Simulation summary

When AgInSe2 (R-3m) (+1.5% uniaxial strain along [1-100]) is calculated with GGA-PBEsol (remark: without LO-TO splitting), the highest optical phonon frequency at Γ is 162 1/cm. In experiments on unstrained AgInSe2 (I-42d), the highest zone-centre phonon is 219 cm⁻¹ (single crystal, polarised far-infrared reflectivity at room temperature).
We ran r²SCAN on AlMg2Ti (P4/mmm) (on the lattice of Mg2TiSn) and found that its bulk resistivity at room temperature is 19.3 micro-ohm cm.
When N4V3W (Pmm2) (on the lattice of WMo3N4) is calculated with r²SCAN, the bulk resistivity at room temperature is 25.6 micro-ohm cm.
When AuIrTa (Imm2) is calculated with GGA-PBEsol, the formation energy from the elements is -0.36 eV per atom.
When GeLi4N6SnSr3 (Cm) is calculated with AM05, the conduction-band effective mass is 0.28 m_e.
We ran PET-MAD-S 1.6 (machine-learned potential) on AgCdCuS4Sn (I-4) (remark: without LO-TO splitting) and found that its highest optical phonon frequency at Γ is 317 1/cm.
We ran GGA-PBEsol on Al2NiPt (I-4m2) and found that its volume per atom is 13.1 Å^3/atom.
We ran SCAN+rVV10 on Al2Ga2N3P (Cm) and found that its orientationally averaged effective hole mass (harmonic average) is 0.363 m_e.